crystal	space group	method	remark	net spin moment [Bohr magnetons per atom]	measured
iseite (Mn2Mo3O8)	-	B3LYP	-	0.0	-
calcite-type VBO3	-	LAK	-	0.4	saturation moment per atom 0.362 μB (single crystal, static magnetisation)
Eu3S4	I-43d, cubic	vdW-DF-cx	-	2.7	-
gamma′-Ni3Al	Pm-3m	vdW-DF2	-	0.2	saturation moment per atom 0.0575 μB (L12)
MnSn2	I4/mcm, tetragonal	optB88-vdW	in its own antiferromagnetic order	0.0	-
USi3	Pm-3m, cubic	PBEsol	-	0.0	-
C15 HfV2	Fd-3m	HSE06+D3	in its own antiferromagnetic order	0.0	-
Co2Al5	P6_3/mmc, hexagonal	r2SCAN+D3	-	0.0	-
Y5Sn3	P63/mcm	HSE06+D3	-	0.0	-
Ni2TiIn	Fm-3m, cubic	revPBE+D3	-	0.0	-
Cr5B3	I4/mcm, tetragonal	vdW-DF3-opt2	-	0.0	-
α-TiPd	-	revPBE+D3	-	0.0	-
FeGe(OH)6	P1, triclinic	r2SCAN+D3	D3 may have made this false	0.1	-
L12 FeNi3	-	r2SCAN	-	1.3	saturation moment per atom 1.22 μB (single crystal, 300 K, atomically ordered, volume magnetization)
L12 Fe3Pt	-	r2SCAN+rVV10	-	2.3	saturation moment per atom 2.2 μB (Cu3Au (L1_2) type, ordered, extrapolated to 0 K, magnetization)
Pt	-	MS2	-	0.0	-
alpha-ZrCr2	-	LAK	in its own antiferromagnetic order	0.0	-
EuCdGeSe4	Ama2, orthorhombic	PBE	in its own antiferromagnetic order	0.0	-
EuCdGeS4	Ama2, orthorhombic	LAK	-	1.0	-
PdCrO2	R-3m, rhombohedral	rVV10	in its own antiferromagnetic order	0.0	-
BaHo2CuO5	Pnma	r2SCANh	in its own antiferromagnetic order; 4f moments left out	0.0	-
Li3NiCoMnO6	C2, monoclinic	LAK	-	0.1	-
Rh2VSn	I4/mmm, tetragonal	PBE	-	0.3	-
Mn2Al3Si3O11(OH)3	P21/m	rev-vdW-DF2	in its own antiferromagnetic order	0.0	-
Ti5Ge3	P6_3/mcm, hexagonal	PBE	-	0.0	-
L12 FePt3	Pm-3m	r2SCAN+D3	in its own antiferromagnetic order	0.0	FePt3 (disordered fcc, Fm-3m): saturation moment per atom 1 μB (disordered by cold working, low temperature)
La3Si2	P4/mbm, tetragonal	BEEF-vdW	-	0.0	-
MnIrSn	F-43m, cubic	r2SCAN+D3	in its own antiferromagnetic order	0.0	-
EuB6	Pm-3m, cubic	B3LYP	-	1.0	saturation moment per atom 1 μB (cubic hexaboride)
GdScS3	Pnma, orthorhombic	PBE+D3	in its own antiferromagnetic order	0.0	-
CeVO4	I4_1/amd, tetragonal	r2SCANh	in its own antiferromagnetic order	0.0	-
MnPd	Pm-3m, cubic	r2SCAN0	in its own antiferromagnetic order	0.0	-